GGA-PBE gives tetragonal Ruddlesden-Popper Sr3Hf2O7 (pressure: 5 GPa) a volume change of -3.353 %.
PET-OMat-S (machine-learned potential) predicts that ZrAgGe [I4/mmm] (remark: without LO-TO splitting) has a highest Γ-point phonon frequency of 211 1/cm.
PET-OMAD-S (machine-learned potential) predicts that Zr4CBi4 [I4/mmm] has a second-order elastic constant C11 of 81.29 GPa, a second-order elastic constant C12 of 44.33 GPa, a second-order elastic constant C13 of 51.33 GPa, a second-order elastic constant C33 of 118.6 GPa and a second-order elastic constant C44 of -5.10 GPa.
optB88-vdW predicts that 2H-tungsten(IV) selenide (uniaxial [0001] strain of -1.2%) (remark: without LO-TO splitting) has a highest Γ-point phonon frequency of 296 1/cm. In the lab, unstrained WSe2 (P63/mmc) shows a highest zone-centre phonon of 310 cm⁻¹ (resonant Raman scattering).
PET-OMat-S (machine-learned potential) gives MgIn2TiS6 [R3] (remark: without LO-TO splitting) a highest Γ-point phonon frequency of 334 1/cm.
EAM (force field) predicts that Au (gold) [Im-3m] has a second-order elastic constant C11 of 148.7 GPa, a second-order elastic constant C12 of 156.7 GPa and a second-order elastic constant C44 of 53.32 GPa.
PBEsol+D3(BJ) predicts that In3P2As [P3m1] has a volume per atom of 25.4 Å³/atom.
GGA-PBE gives PtAu7 [Fm-3m] a lowest zone-center optical phonon frequency (negative if imaginary) of 53.43 1/cm.
GFN1-xTB (tight binding) predicts that In7PAs6 [R3] has a modulus of rigidity (Hill average) of 13.58 GPa, a Young's modulus E in the Hill approximation of 37.62 GPa, a second-order elastic constant C11 of 75.77 GPa, a second-order elastic constant C12 of 45.58 GPa, a second-order elastic constant C13 of 42.32 GPa and a second-order elastic constant C33 of 78.92 GPa.
MACE-MPA-0 (machine-learned potential) gives LuScTa2O8 [P2] a lowest zone-center optical phonon frequency (negative if imaginary) of 94.53 1/cm.
GGA-PBE gives CoNi3B2 [C2] a unit cell dimension a of 6.534 Å, a lattice constant b of 4.972 Å, a lattice parameter c of 6.532 Å, a D_calc of 8.135 g/cm³, an average nearest-neighbour interatomic distance of 2.112 Å and an angle between the a and c axes of the conventional cell of 99.10 °.
SevenNet-l3i5 (machine-learned potential) gives Sc2AlPAs2 [P-6m2] (remark: doubtful: it relaxed to a cell whose proportions differ from the given one's by over 8%) a lowest zone-center optical phonon frequency (negative if imaginary) of 44.15 1/cm.
LDA gives TiMoS4 [P-6m2] (+1.5% equibiaxial strain in (0001)) (remark: doubtful) a DOS within ~0.2 eV of E_F of 0.262 states/eV per atom.
MACE-MPA-0 (machine-learned potential) gives AgScSe2 [I41/amd] (uniaxial [110] strain of +2%) a strain-induced change in total energy of 1.373 meV per atom and a uniaxial normal stress (compression negative) of 0.976 GPa.
r2SCAN+D3(BJ) predicts that a sheet of As2Te3 (diarsenic tritelluride) has an electron affinity (EA) of 4.14 eV.
GGA-PBE gives IrCu3Al8 [C222] (+3% equibiaxial strain in (010)) (remark: doubtful) a strain-induced change in total energy of 15.51 meV per atom.